DFT results

PET-OMat-S (machine-learned potential) gives MgHgSi2As4 (I-4) an average volume per atom of 24.5 Å³/atom.
r²SCAN predicts that calcium magnesium silicide (#216) has an average volume per atom of 25.5 Å³/atom. Experimentally, CaMgSi (Pnma) has a volume of 22.68 Å³/atom (100 K, diffraction).
r²SCAN gives AgO2Sc (#194) (at 8 GPa) an average volume per atom of 13.1 Å³/atom.
GGA-PBEsol gives inverse perovskite OPbSr3 an average volume per atom of 26.8 Å³/atom. Experimentally, it has a volume of 27.32 Å³/atom (diffraction).
AM05 predicts that BaCu2Ni (#160) has an average volume per atom of 20.0 Å³/atom.
r2SCAN-L predicts that IrMgTiZn (#216) has an average volume per atom of 15.2 Å³/atom.
PET-OMat-S (machine-learned potential) gives ordered In0.5Ga0.5As0.5P0.5 (#160) an average volume per atom of 25.6 Å³/atom.
HSE gives C6MoNbSi4 (#25) an average volume per atom of 11.3 Å³/atom.
r²SCAN predicts that wurtzite magnesium selenide (-4.5% (10-10) biaxial strain) has an average volume per atom of 25.1 Å³/atom.
GGA-PBEsol gives Al3CuNiPt (#99) an average volume per atom of 13.0 Å³/atom.
vdW-DF-cx gives ordered Mg0.5Hg0.5SnP2 (#82) an average volume per atom of 25.5 Å³/atom.
r²SCAN predicts that Ba3HfP6Ti2 (#12) has an average volume per atom of 23.4 Å³/atom.